Calculated properties

Crystal & Symmetry & System & lab value & Theory & Remark & Result \\
\hline
Mg$_{2}$Ca$_{6}$CN & P4/mmm, No. 123 & at 2 GPa & - & HSE06 & - & volume per atom 25 Å³/atom \\
InAu$_{2}$Mn & Pmmm, No. 47 & - & - & PBEsol & - & enthalpy of formation 0.0 eV/atom \\
FeMn$_{3}$Hf$_{2}$ & R$\bar{3}$m, No. 166 & - & - & PBEsol+DMFT & - & largest paramagnetic-state d-shell local moment at long times 1.154 Bohr magnetons; largest instantaneous d-shell magnetic moment 2.338 Bohr magnetons; effective mass enhancement 2.242 \\
FeCoPd4Mn10 & C2/m & - & - & r²SCAN & doubtful: it relaxed to a cell whose proportions differ from the given one's by over 8% & DOS within ~0.4 eV of E$_{F}$ 0.607 states/eV per atom; spin polarization P close to the Fermi level -9.16 %; maximum local spin moment 3.874 Bohr magnetons \\
Ti$_{4}$EuBa$_{3}$O$_{10}$ & I4/mmm, No. 139 & - & - & MACE-MPA-0 (machine-learned potential) & - & arithmetic mean of the Voigt and Reuss shear moduli 58.17 GPa; polycrystalline Young's modulus (Hill) 149.4 GPa; second-order elastic constant C$_{11}$ 259.7 GPa; second-order elastic constant C$_{12}$ 75.56 GPa; second-order elastic constant C$_{13}$ 72.24 GPa; second-order elastic constant C$_{33}$ 134.2 GPa \\
ZnAg$_{2}$SiS$_{2}$Te$_{2}$ & C2, No. 5 & - & - & HSE06 & - & energy relative to the Fmm2 ordering -7.265 meV/atom \\
Li2MgI4 & Cmmm & - & - & rSCAN & - & electron band mass 0.45 m_e \\
C5FeO5 & C2/c & at 4.5 GPa & C5FeO5 (C2/c) at ambient pressure: volume 16.01 Å³/atom (diffraction) & r2SCAN+D3(BJ) & - & volume per atom 12 Å³/atom \\
Sn$_{2}$ZrS$_{4}$Se$_{2}$ & C2/m, No. 12 & -1.5% biaxial strain in the (001) plane & - & rev-vdW-DF2 & - & volume per atom 24 Å³/atom \\
PbBiPO6 & P312 & - & - & r²SCAN & - & volume per atom 14 Å³/atom \\
TiCoNiZn & F-43m & - & - & r²SCAN & - & calculated energy gap 0.0 eV \\
B$_{2}$PAs & R3m, No. 160 & - & - & HSE06 & - & calculated E$_{g}$ (direct) 3.776 eV; hole eff. mass (directional harmonic avg.) 0.249 m_e \\
ordered Cd$_{0.75}$Zn$_{0.25}$S$_{0.25}$Se$_{0.75}$ & P3m1, No. 156 & +0.75% uniaxial strain along [1-100] & - & PBE0-1/3 & - & calculated energy gap 2.8 eV \\
Cu$_{3}$InSe$_{2}$ & C2/m, No. 12 & - & - & PBEsol & - & enthalpy of formation -0.1 eV/atom \\
WTeO$_{6}$ & P6/mmm, No. 191 & - & - & PET-OMat-S (machine-learned potential) & without LO-TO splitting & highest optical phonon frequency at Γ 1000 cm⁻¹ \\
pentacene & P$\bar{1}$, No. 2 & - & volume 9.52 Å³/atom (293 K, diffraction) & SCAN+rVV10 & - & volume per atom 9 Å³/atom \\
CdPrKSe$_{3}$ & Cmcm, No. 63 & - & - & MACE-MPA-0 (machine-learned potential) & - & lowest ω$_{opt}$(Γ) (< 0 if imaginary) 36.24 cm⁻¹ \\
ScZn$_{2}$LiO$_{4}$ & Aem2, No. 39 & - & - & AM05 & doubtful & hole eff. mass (directional harmonic avg.) 2.671 m_e \\
C$_{8}$H$_{10}$FNO & P$\bar{1}$, No. 2 & - & - & DD-r2SCANH & - & calculated energy gap 5.8 eV \\
RhHfP & Pnma, No. 62 & +1.5% biaxial strain in the (001) plane & - & HSE06 & - & volume per atom 15 Å³/atom \\
CuNa$_{2}$F$_{4}$ & P2$_{1}$/c, No. 14 & +2.4% biaxial strain in the (010) plane, other dimensions held & - & r²SCAN & - & maximum local spin moment 0.756 Bohr magnetons \\
Ru5CoNi & R3m & on the lattice of Fe5CoNi & - & r²SCAN & - & DOS within ~0.2 eV of E$_{F}$ 1.178 states/eV per atom \\
CuAg$_{2}$Ta & P4/mmm, No. 123 & - & - & LAK & - & calculated energy gap 0.0 eV \\
Li6PO5I & F-43m & +3% biaxial strain in the (001) plane, other dimensions held & - & MS0 & - & electron band mass 0.53 m_e \\
ordered Hg$_{0.375}$Cd$_{0.625}$S$_{0.875}$Se$_{0.125}$ & P3m1, No. 156 & - & - & HSE06 & - & enthalpy of formation -0.5 eV/atom \\
CaIrO3 & P6322 & at 2 GPa & - & HSE06 & - & DOS within ~0.2 eV of E$_{F}$ 0.376 states/eV per atom \\
CuV$_{3}$Ti$_{2}$ & R$\bar{3}$m, No. 166 & - & - & PBEsol & - & second-order elastic constant C$_{33}$ 311.1 GPa; second-order elastic constant C$_{44}$ 78.29 GPa; ν (Hill average) 0.304; longitudinal wave speed c$_{L}$ in a polycrystal 6.544 km/s; shear sound speed (polycrystalline) 3.472 km/s; θ$_{D}$ from the mean sound velocity 479.2 K \\
Au2Co2TeO6 & C2/m & +4.5% biaxial strain in the (010) plane, other dimensions held & - & HSE06 & - & maximum local spin moment 2.728 Bohr magnetons \\
InSc$_{2}$N & R$\bar{3}$m, No. 166 & +1% uniaxial strain along [0001] & - & r²SCAN & - & volume per atom 17 Å³/atom \\
Pt$_{2}$InYO$_{7}$ & Imma, No. 74 & - & - & r2SCAN+rVV10 & - & hole eff. mass (directional harmonic avg.) 1.524 m_e \\
Al$_{4}$Pt$_{3}$Ru & P4/mmm, No. 123 & - & - & r²SCAN & - & crystallographic density D$_{x}$ 11.76 g/cm³; average distance from each atom to its closest neighbor 2.625 Å; lattice parameter a 4.106 Å; unit-cell parameter c 6.655 Å; ⟨d⟩ from the Pt site to its 8 NNs 2.655 Å \\
CuAg$_{2}$NTe$_{4}$ & P$\bar{4}$2c, No. 112 & - & - & HSEsol & - & calculated energy gap 0.0 eV \\